## 4H-Ag in P63/mmc, -2.4% uniaxial strain along [11-20]
PBEsol results
lowest optical phonon at the zone centre (negative if imaginary): 48.93 cm⁻¹

## BaAlP2O8 in P-3m1, trigonal
SCAN+rVV10 results
volume: 13 Å³ per atom

## half-Heusler LiZnAs in F-43m, at 3 GPa
PBEsol results
calculated band gap: 0.9 eV
lab value: LiZnAs (F-43m) at ambient pressure: band gap = 1.5 eV (direct)

## HgBe4S5 in I-4m2, tetragonal, uniaxially strained by -3% along [110], zero transverse strain
r2SCAN results
remark: without LO-TO splitting
highest zone-center phonon frequency: 660 cm⁻¹

## Sc2O2Se in P-3m1, trigonal, under uniaxial strain of -1% in the [0001] direction
r2SCAN results
mean transverse strain: 0.285 %

## MgCd2Te3 in Cmc21, on the lattice of MgHg2Te3
HSE06 results
mean distance to the nearest neighbour: 2.811 Å
mean distance from the Cd site to its 4 nearest neighbours: 2.843 Å

## KNaZn2As2 in P-3m1, trigonal
MS2 results
remark: doubtful: it includes the strain energy of another functional's geometry
formation energy: -0.4 eV per atom

## As3AlN4 in R3m
PBEsol results
volume: 16 Å³ per atom

## RhAl3S6 in R-3, rhombohedral
PBEsol results
elastic Debye temperature: 478.4 K

## monoclinic Ag2CO3, P = 2.5 GPa
MACE-MPA-0 (machine-learned potential) results
volume: 13 Å³ per atom
lab value: Ag2CO3 (P21/m) at ambient pressure: volume = 12.57 Å³/atom (diffraction)

## ZrAgIn in F-43m
HSE06 results
volume: 23 Å³ per atom

## CaScS2 in P63/mmc, hexagonal
LDA (VWN) results
density of states within about 0.2 eV of the Fermi level: 0.440 states/eV per atom

## LaGaSeS in Pm
MACE-MPA-0 (machine-learned potential) results
shear modulus (Hill average): 28.08 GPa
Young's modulus (Hill average): 71.24 GPa
Poisson's ratio (Hill average): 0.269
longitudinal speed of sound in a polycrystal: 4.023 km/s
transverse speed of sound in a polycrystal: 2.263 km/s
elastic Debye temperature: 259.1 K

## Ir2TiGa in Fm-3m, cubic
HSE06 results
density of states within about 0.2 eV of the Fermi level: 0.852 states/eV per atom
mean Fermi velocity: 2.666 10⁵ m/s

## In4PAsSb2 in Pmm2, orthorhombic, P = 1.5 GPa
r2SCAN results
lowest optical phonon at the zone centre (negative if imaginary): 33.84 cm⁻¹

## PtZn in P4/nmm, tetragonal
optB88-vdW results
volume: 15 Å³ per atom
lab value: PtZn (P4/mmm): volume = 14.40 Å³/atom (diffraction)

## MgNi2Al in P4/mmm, tetragonal
r2SCAN+rVV10 results
formation energy: -0.4 eV per atom

## LaLuScCd3 in I4/mmm, tetragonal
r2SCAN results
volume: 25 Å³ per atom

## Li6AsBi in P-6m2, hexagonal
PBEsol results
remark: doubtful: the gap is so narrow that the bands may be inverted
hole mass (harmonic mean over directions): 0.285 m_e

## SrCo2Ge2 in I4/mmm, tetragonal
SevenNet-l3i5 (machine-learned potential) results
volume: 18 Å³ per atom

## ScPdSi in P-6m2
PBEsol results
density of states within about 0.4 eV of the Fermi level: 0.430 states/eV per atom
shear modulus (Hill average): 63.02 GPa
Young's modulus (Hill average): 163.4 GPa
elastic constant C11: 266.0 GPa
elastic constant C12: 118.7 GPa
elastic constant C13: 88.05 GPa

## Lu4C2SSe in P-6m2
PET-OMAD-S (machine-learned potential) results
volume: 17 Å³ per atom

## ordered Cd0.75Mg0.25Se in R3m, rhombohedral
PBEsol results
calculated smallest direct gap: 0.808 eV

## CsNa2Sc3Se6 in Cm
r2SCAN results
static dielectric constant: 19